Computed values

Experiment gives In0.5Ga0.5N (alloy, wurtzite, P63mc) a band gap of 1.75 eV (film, 295 K, optical absorption). Within GW (G0W0 from PBE), GaInN2 in P3m1, trigonal (+0.5% biaxial strain parallel to (10-10)) is found to have a computed energy band gap of 0.46 eV.
In experiments on unstrained In2Ge2O7 (C2/m), the band gap is 4.43 eV. thortveitite-type indium germanate (-1.5% strain along the [001] axis, no transverse cell relaxation) was studied in PBE, where its computed energy band gap equals 2.09 eV.
Fe2La in Fd-3m, cubic (NSP calculation) was studied in LDA, where its computed energy band gap equals 0.00 eV.
In the lab, HgTe (zincblende, F-43m) shows a band gap of 0.0 eV (298 K, zero-gap, direct). Within GW (G0W0 from PBEsol), cinnabar-type mercury telluride is found to have a computed energy band gap of 1.08 eV.
In experiments on Al0.5In0.5N (alloy, wurtzite, P63mc), the optical gap is 2.56 eV (film, sputtered on sapphire, degenerate n-type 10^20-10^21 cm-3, Burstein-Moss shifted). Within LDA, AlInN2 in Cm, monoclinic (-3% [100] uniaxial strain) is found to have a computed energy band gap of 1.27 eV.
Al4Pt3 in C2/m, monoclinic was studied in WC, where its computed energy band gap equals 0.00 eV.
Ga2NP in P3m1, trigonal (-3% biaxial strain parallel to (0001)) was studied in WC, where its computed energy band gap equals 0.00 eV.
Within HSE06@PBE, Mo3Se2Te6W in P3m1, trigonal (-0.75% [0001] uniaxial strain) is found to have a computed energy band gap of 0.70 eV.
Within r2SCAN, Hf2TiVSe8 in Pm is found to have a computed energy band gap of 0.00 eV.
Within PBE, B3N2P in Imm2, orthorhombic (+1.6% [100] uniaxial strain) is found to have a computed energy band gap of 0.95 eV.
Al3B2N6Y in P3m1, trigonal was studied in PBE, where its computed energy band gap equals 2.32 eV.
Experimentally, PdTe2 (P-3m1) has a band gap of 0 eV (a metal, no gap). palladium ditelluride in P-3m1, trigonal was studied in rVV10, where its computed energy band gap equals 0.00 eV.